DFT results

When antifluorite Mg2Ge (Fm-3m, No. 225) is calculated with r2SCAN meta-GGA, the a is 6.355 angstrom, the crystal density is 3.138 g cm⁻³ and the average nearest-neighbor distance ⟨dNN⟩ is 2.752 angstrom. When it is measured, a = 6.38 Å (antifluorite, 298 K) and the density is 3.086 g/cm³.
When AgC4N3 (Ima2) (at 4 GPa) is calculated with rev-vdW-DF2, the a is 7.856 angstrom, the unit-cell parameter b is 8.468 angstrom, the lattice parameter c is 6.396 angstrom, the crystal density is 3.090 g cm⁻³, the average nearest-neighbor distance ⟨dNN⟩ is 1.309 angstrom and the smallest first-neighbour distance of nitrogen is 1.166 angstrom. Experimentally, AgC4N3 (Ima2) has a = 8.008, b = 10.072, c = 6.228 Å (single crystal, 250 K, single-crystal X-ray diffraction, on the paper's own axes).
When orthorhombic AuNi2ZrHf (Cmmm, No. 65) (under biaxial strain of +2% in the (001) plane) is calculated with r2SCAN meta-GGA, the a is 10.04 angstrom, the unit-cell parameter b is 10.06 angstrom, the lattice parameter c is 3.221 angstrom, the crystal density is 11.93 g cm⁻³, the average nearest-neighbor distance ⟨dNN⟩ is 2.602 angstrom and the smallest first-neighbour distance of hafnium is 2.601 angstrom.
When tetragonal Pd6CoFe (P4/mmm, No. 123) (at 7.5 GPa) is calculated with GGA-PBEsol, the a is 3.768 angstrom, the lattice parameter c is 7.550 angstrom, the crystal density is 11.67 g cm⁻³, the average nearest-neighbor distance ⟨dNN⟩ is 2.664 angstrom, the smallest first-neighbour distance of cobalt is 2.664 angstrom and the longest Co bond length in the first coordination shell is 2.664 angstrom.